Q: What does PET-OMAD-S (machine-learned potential) give for arsenopyrite FeAsS (at 4.5 GPa) (remark: without LO-TO splitting)?
A: The top optical phonon is 481 cm⁻¹.

Task: estimate the rev-vdW-DF2 result for TiNbIn (space group I4mm) (remark: doubtful: it includes the strain energy of another functional's geometry).
Answer: energy of formation -0.03 eV per atom

Task: estimate the GGA-PBEsol result for Heusler ScPd2Sn.
Answer: volume 17.1 Å³ per atom
As measured, it has a volume of 17.19 Å³/atom (diffraction).

Q: What does r²SCAN give for InGaSe3 (space group Cc)?
A: The mean electronic relative permittivity is 6.915 and the long-wavelength refractive index (mean over directions) is 2.630.